{"compound": "LaTiGaGe₂", "space_group": "I4̄m2", "method": "GGA-PBEsol", "remark": "doubtful", "resistivity from phonons at 300 K (in the basal plane) [μΩ cm]": 93.93, "resistivity from phonons at 300 K (along c) [μΩ cm]": 118.2, "electron-phonon coupling constant λ": 0.370, "electrons' mean free path at 300 K [nm]": 3.600}
{"compound": "SrZn₂GaSi", "space_group": "I4mm", "method": "r²SCAN", "resistivity from phonons at 300 K (in the basal plane) [μΩ cm]": 13.10, "resistivity from phonons at 300 K (along c) [μΩ cm]": 28.61, "electron-phonon coupling constant λ": 0.368, "electrons' mean free path at 300 K [nm]": 12.51}
{"compound": "TaNi4Al5", "space_group": "P4/mmm", "method": "r²SCAN", "resistivity from phonons at 300 K (in the basal plane) [μΩ cm]": 11.22, "resistivity from phonons at 300 K (along c) [μΩ cm]": 16.73, "electron-phonon coupling constant λ": 0.246, "electrons' mean free path at 300 K [nm]": 11.85}
{"compound": "Ir₃Ru", "space_group": "P4/mmm", "method": "GGA-PBEsol", "resistivity from phonons at 300 K (in the basal plane) [μΩ cm]": 5.573, "resistivity from phonons at 300 K (along c) [μΩ cm]": 6.188, "electron-phonon coupling constant λ": 0.447, "electrons' mean free path at 300 K [nm]": 7.662}
{"compound": "HfNbC₂", "space_group": "R3̄m", "method": "r²SCAN", "resistivity from phonons at 300 K (in the basal plane) [μΩ cm]": 22.75, "resistivity from phonons at 300 K (along c) [μΩ cm]": 20.05, "electron-phonon coupling constant λ": 0.637, "electrons' mean free path at 300 K [nm]": 5.017}
{"compound": "Ti₂W₃CN₄", "space_group": "P3m1", "method": "r²SCAN", "resistivity from phonons at 300 K (in the basal plane) [μΩ cm]": 31.31, "resistivity from phonons at 300 K (along c) [μΩ cm]": 155.5, "electron-phonon coupling constant λ": 0.397, "electrons' mean free path at 300 K [nm]": 5.728}
{"compound": "rock-salt hafnium nitride", "space_group": "Fm3̄m", "system": "+1% biaxial strain in the (111) plane", "method": "r²SCAN", "resistivity from phonons at 300 K (in the basal plane) [μΩ cm]": 16.52, "resistivity from phonons at 300 K (along c) [μΩ cm]": 16.86, "electron-phonon coupling constant λ": 0.987, "electrons' mean free path at 300 K [nm]": 4.137, "lab value": "unstrained HfN (Fm-3m): resistivity 33 μΩ cm (295 K, handbook value); unstrained HfN (cubic, Fm-3m): resistivity 33 μΩ cm (298 K)"}
{"compound": "SrNiRuGe₂", "space_group": "I4̄m2", "method": "r²SCAN", "resistivity from phonons at 300 K (in the basal plane) [μΩ cm]": 23.32, "resistivity from phonons at 300 K (along c) [μΩ cm]": 15.23, "electron-phonon coupling constant λ": 0.225, "electrons' mean free path at 300 K [nm]": 10.99}
{"compound": "LaZnAl", "space_group": "P4/nmm", "method": "r²SCAN", "resistivity from phonons at 300 K (in the basal plane) [μΩ cm]": 35.95, "resistivity from phonons at 300 K (along c) [μΩ cm]": 130.3, "electron-phonon coupling constant λ": 0.363, "electrons' mean free path at 300 K [nm]": 6.176}
{"compound": "Hf₄N₂AsTe", "space_group": "P6̄m2", "system": "on the lattice of Hf4C2AsTe", "method": "r²SCAN", "resistivity from phonons at 300 K (in the basal plane) [μΩ cm]": 62.71, "resistivity from phonons at 300 K (along c) [μΩ cm]": 47.69, "electron-phonon coupling constant λ": 0.730, "electrons' mean free path at 300 K [nm]": 3.328}
{"compound": "ZrMo₂N₃", "space_group": "P6̄m2", "method": "r²SCAN", "remark": "doubtful", "resistivity from phonons at 300 K (in the basal plane) [μΩ cm]": 42.59, "resistivity from phonons at 300 K (along c) [μΩ cm]": 1455, "electron-phonon coupling constant λ": 0.618, "electrons' mean free path at 300 K [nm]": 3.154}
{"compound": "TiTaHfRu₃", "space_group": "P3m1", "method": "r²SCAN", "resistivity from phonons at 300 K (in the basal plane) [μΩ cm]": 25.96, "resistivity from phonons at 300 K (along c) [μΩ cm]": 21.68, "electron-phonon coupling constant λ": 0.396, "electrons' mean free path at 300 K [nm]": 9.550}